Ta4Nb5 (I4/mmm, #139) by r2SCAN => density of states within about 0.2 eV of the Fermi energy 1.336 states/eV per atom
GdZrSb (I4/mmm, #139) by r2SCAN => density of states within about 0.2 eV of the Fermi energy 0.657 states/eV per atom, spin polarization ratio near the Fermi energy -21.48 %, highest spin magnetic moment among all atomic sites 6.990 μB
Ag2CuSn (Fm-3m), at 4 GPa by HSE06 => density of states within about 0.2 eV of the Fermi energy 0.184 states/eV per atom, ⟨vF⟩ 14.79 10⁵ m/s
Mg4AuCu2Al (C2/m, #12) by r2SCAN => density of states within about 0.2 eV of the Fermi energy 0.266 states/eV per atom
IrRh2Co2Pt3 (Fmmm, #69) by PBEsol => density of states within about 0.2 eV of the Fermi energy 1.211 states/eV per atom, spin polarization ratio near the Fermi energy -25.23 %, highest spin magnetic moment among all atomic sites 1.789 μB
Pt2AgCuAl6 (P3m1, #156) by rMS-RPBEl => density of states within about 0.2 eV of the Fermi energy 0.201 states/eV per atom
Ba4Pd (Fdd2, #43), on the lattice of Ba4Ni by r2SCAN => density of states within about 0.2 eV of the Fermi energy 0.813 states/eV per atom
Zn8Pb (I4/mmm, #139) by r2SCAN => density of states within about 0.2 eV of the Fermi energy 0.269 states/eV per atom
In2Bi3Sb (P-6m2, #187), -1.5% uniaxial strain along [0001] by r2SCAN (remark: doubtful: the k-mesh, or the interpolation on it, may be too coarse) => density of states within about 0.2 eV of the Fermi energy 0.508 states/eV per atom, E_strained − E_unstrained 1.804 meV per atom, uniaxial stress (tension positive) -1.229 GPa
ZrTiNbSb (I4/mmm, #139) by SOGGA => density of states within about 0.2 eV of the Fermi energy 0.680 states/eV per atom
Heusler NbCo2Al (Fm-3m) by HSEsol => density of states within about 0.2 eV of the Fermi energy 0.147 states/eV per atom, spin polarization ratio near the Fermi energy 86.89 %, highest spin magnetic moment among all atomic sites 1.333 μB [experimental value: ordered moment = 0.67 μB (for Co)]
MgHfCu4 (F-43m) by LAK => density of states within about 0.2 eV of the Fermi energy 0.301 states/eV per atom